VTe4 (P4/mcc) / r2SCAN+rVV10, Reuss's bound at 300 K / Reuss bulk modulus at 300 K by r2SCAN with dispersion forces 33.6 GPa
antiperovskite Ca$_3$BiN (#221), gap: own, wavelength: 589, thickness: 500 / r2SCAN with independent particles and r2SCANh's gap / spread of the onset of absorption between polarisations 0.00 eV / absorption coefficient at 589 nm 7.48 per μm / limiting solar efficiency of a film 500 nm thick 32.3 % / electronic permittivity by independent particles 8.70
Y5As4S (Immm) / DFT (r2SCAN) / product of λ and the phonons' mean square energy in r2SCAN, with any correction for spin-orbit coupling 81 meV² / logarithmic mean energy of the phonons that couple in r2SCAN, with any correction for spin-orbit coupling 20.0 meV
ScAl$_3$N$_4$(010) surface (#8) / DFT (r2SCAN) / surface energy 1.89 J/m2
Os$_2$Al$_3$ (#139) / r2SCAN+rVV10 / formation energy -0.53 eV/atom
scheelite-type CaMoO4 (I41/a) / r2SCANh (remark: without LO-TO splitting) / highest zone-center phonon frequency 916 cm-1; vs experimental value: highest zone-centre phonon = 880 cm⁻¹ (scheelite, powder, Raman)
Ga$_2$GeS (#122), pair: Ge S / a learned potential / cost of the cheapest exchange of two atoms by a learned potential, in cells that it relaxed and DFT didn't 0.99 eV / height of the lowest other order in the smallest cells, or in any if it lies clearly below the crystal, by a learned potential, in cells that it relaxed and DFT didn't 29 meV per atom
Zr$_3$Te$_2$ (#139) / r2SCAN+rVV10 / shear modulus 38 GPa / Young's modulus 92 GPa
V$_6$GeC$_3$ (#11) / DFT (r2SCAN) / mean ε2 of the transitions between bands from 800 to 2500 nm 43.2 / mean absorption of a small sphere in water from 700 to 1350 nm 4.5 μm² per μm³ / mean absorption of a small sphere in water from 400 to 700 nm 14.4 μm² per μm³
Tl$_2$Cu$_2$ZrTe$_4$ (#12) / hybrid DFT (HSE06) / calculated least direct gap 0.18 eV
Na2Sn(BO3)2 (R-3) / DFT (r2SCAN) / density 3.96 g/cm³ / energy above competing phases -20 meV/atom / cohesive energy 5.47 eV/atom
AgAl$_3$As$_2$Te$_2$ (#42) / DFT (r2SCAN) / bulk modulus 60 GPa